First-principles data

Calculations on Pb$_2$SbNbO$_6$ (Amm2, #38) with AM05 yield a volume of 16.5 Å^3/atom. Calculations on Ti2CN (Cmmm) with DFT (PBEsol) yield a volume of 9.6 Å^3/atom. With PET-OMat-S (machine-learned potential), we obtain for Si$_7$Ge$_4$Sn$_3$ (Cm, #8) (biaxially strained by +1.2% in the (010) plane) a volume of 24.7 Å^3/atom. In experiments on Zr (P63/mmc) at ambient pressure, the volume is 23.28 Å³/atom (diffraction). Calculations on alpha-Zr (P63/mmc) (at 2 GPa) with DFT-LDA yield a volume of 21.4 Å^3/atom. With GFN1-xTB (tight binding), we obtain for tin germanide (Sn$_5$Ge$_3$) (P$\bar{4}$3m, #215) a volume of 29.6 Å^3/atom. With MACE-MPA-0 (machine-learned potential), we obtain for cobalt platinum silicide (CoPtSi$_2$) (P2$_1$, #4) (biaxially strained by -2% in the (001) plane) a volume of 12.7 Å^3/atom. Calculations on Ti$_2$SnSiO$_8$ (Pmmm, #47) with DFT (PBEsol) yield a volume of 10.3 Å^3/atom. Calculations on GeSi$_2$O$_6$ (C222, #21) (biaxially strained by +0.75% in the (001) plane) with MACE-MPA-0+D3(BJ) (machine-learned potential) yield a volume of 14.7 Å^3/atom. When PbHfO3 (Pbam) is measured, the volume is 13.97 Å³/atom (diffraction). With DFT (PBE), we obtain for cubic PbHfO3 (Pm-3m) (started as Pm-3m) a volume of 14.3 Å^3/atom. With rigid-ion Morse (force field), we obtain for magnesium titanium oxide (Mg$_2$TiO$_4$) (P$\bar{3}$m1, #164) a volume of 11.8 Å^3/atom. Calculations on MgGeN$_2$ (R$\bar{3}$m, #166) with PET-OMat-S (machine-learned potential) yield a volume of 9.7 Å^3/atom. Calculations on HfZr3TiN5 (Cm) (-2.4% uniaxial strain along [001]) with PET-MAD-S 1.6 (machine-learned potential) yield a volume of 11.5 Å^3/atom.